Computed values

1. PtPd$_2$NiSi$_4$ (Pm), neutral Pd-on-Pt antisite defect (site 1 of 2), relative to the pure elements, supercell of 32 atoms: PET-OMAD-S (machine-learned potential) formation enthalpy 0.3 eV
2. NaCu$_4$Sb$_2$ (R-3m), (11-20) surface plane, film thickness 10.7 Å: r2SCAN vacuum work function 4.3 eV
3. rutile-type ZrO2 (P42/mnm), (001) surface, 8.1 Å film: HSE06 VBM depth below vacuum 6.2 eV
4. SrAuSi$_3$ (I4mm), (100) surface plane, film thickness 8.8 Å: r2SCAN average nearest-neighbor distance ⟨d$_{NN}$⟩ 2.602 Å, height difference between the highest and lowest nuclei in the film 6.836 Å, min. internuclear distance 2.419 Å
5. HfVSe4 (P2/m), sheet, 1 layer: LDA vacuum work function 5.6 eV
6. SnSSe (Cm), P substituting for Se (site 4 of 4), 1 in 8: PBE+D3(BJ) lattice parameter along the a axis 23.56 Å, unit-cell parameter b 3.773 Å, lattice parameter c 6.551 Å, average nearest-neighbor distance at the 3-coordinate dopant site 2.603 Å, relative variation of the volume per atom -3.466 %
7. HfSn$_3$Si$_2$Ge$_2$O$_{16}$ (Pmm2): vdW-DF-cx calculated bandgap energy 1.6 eV
8. Ba$_3$ZrHf$_2$O$_9$ (P4/mmm), Fe substituting for Hf, 1/4 substitution: PBEsol+U total spin magnetic moment of the cell 4 μ_B, largest single-site spin moment (m$_{max}$) 3.624 μ_B
9. AlBN2 (R3m): rSCAN (remark: doubtful: it includes the strain energy of another functional's geometry) E$_{form}$ -1.2 eV per atom
10. BaNbMnAs$_2$ (I-4m2), (100) surface plane, film thickness 8.0 Å: PBE largest single-site spin moment (m$_{max}$) 3.653 μ_B
11. ε-Au$_3$In, Ga substituting for In, x_Ga = 25%: r2SCAN (remark: doubtful) D(E) averaged from about 0.4 eV below to about 0.4 eV above E$_F$ 0.309 states/eV per atom
12. γ-CuI (F-43m): PBEsol V/N 26 Å3/atom [experiment: volume 29.08 Å³/atom (diffraction)]